SnSi4C5 (space group R3m) by PBE -> density 4.163 g/cc, mean nearest-neighbor separation 1.908 angstrom, lattice constant a 3.196 angstrom, unit cell dimension c 39.38 angstrom, mean Sn-site bond distance (CN = 4) 2.103 angstrom
GeSiO4 (space group F-43m) by PBEsol -> density 2.358 g/cc, mean nearest-neighbor separation 1.638 angstrom
WMoCo2 (space group Cmmm, orthorhombic) by PBEsol -> density 13.13 g/cc, mean nearest-neighbor separation 2.604 angstrom, lattice constant a 5.239 angstrom, b 7.310 angstrom, unit cell dimension c 2.627 angstrom, mean W-site bond distance (CN = 12) 2.610 angstrom
MgCl2 (space group Pmma) by PBE+D3(BJ) -> density 2.323 g/cc, mean nearest-neighbor separation 2.450 angstrom, lattice constant a 6.211 angstrom, b 3.591 angstrom, unit cell dimension c 6.102 angstrom, minimum distance from Mg to any other atom 2.364 angstrom; vs experiment: MgCl2 (chloromagnesite, R-3m): density 2.325 g/cm³
Sr5Zn4Al (space group P4/mmm, tetragonal) by PBEsol -> density 4.248 g/cc, mean nearest-neighbor separation 3.317 angstrom, lattice constant a 3.847 angstrom, unit cell dimension c 19.19 angstrom, average first-shell bond length around the Zn site 3.466 angstrom
In4SbBi3 (space group Pmma, orthorhombic), ordered, space group Pmma, 50% unlike pairs by PBE -> density 8.157 g/cc, mean nearest-neighbor separation 3.119 angstrom, lattice constant a 7.019 angstrom, b 7.018 angstrom, unit cell dimension c 9.984 angstrom
WBiBr (space group P-6m2, hexagonal) by rev-vdW-DF2 -> density 11.18 g/cc, mean nearest-neighbor separation 2.803 angstrom, lattice constant a 3.271 angstrom, unit cell dimension c 15.15 angstrom, mean Bi-site bond distance (CN = 3) 2.913 angstrom
Ba2SnTiO6 (space group P4/mmm) by PBEsol -> density 6.689 g/cc, mean nearest-neighbor separation 2.163 angstrom, lattice constant a 4.062 angstrom, unit cell dimension c 8.084 angstrom, mean Sn-site bond distance (CN = 6) 2.054 angstrom
SnSiC2 (space group P-4m2, tetragonal) by PBEsol -> density 5.504 g/cc, mean nearest-neighbor separation 1.982 angstrom, lattice constant a 3.304 angstrom, unit cell dimension c 4.719 angstrom, mean Sn-site bond distance (CN = 4) 2.144 angstrom
InBNSb (space group R3m) by PBE -> density 6.094 g/cc, mean nearest-neighbor separation 1.903 angstrom, lattice constant a 3.669 angstrom, unit cell dimension c 18.33 angstrom, average first-shell bond length around the B site 1.516 angstrom
marcasite-type RuAs2 by PBEsol -> density 8.380 g/cc, mean nearest-neighbor separation 2.434 angstrom, lattice constant a 5.431 angstrom, b 6.171 angstrom, unit cell dimension c 2.967 angstrom, mean As-site bond distance (CN = 4) 2.467 angstrom; vs experiment: density 8.25 g/cm³ (marcasite, from X-ray cell), a = 5.428, b = 6.183, c = 2.969 Å (diffraction, on the paper's own axes)
PbTiO2Se (space group Pmm2, orthorhombic) by PBEsol -> density 6.945 g/cc, mean nearest-neighbor separation 2.151 angstrom, lattice constant a 3.696 angstrom, b 5.046 angstrom, unit cell dimension c 4.692 angstrom, mean Se-site bond distance (CN = 2) 2.569 angstrom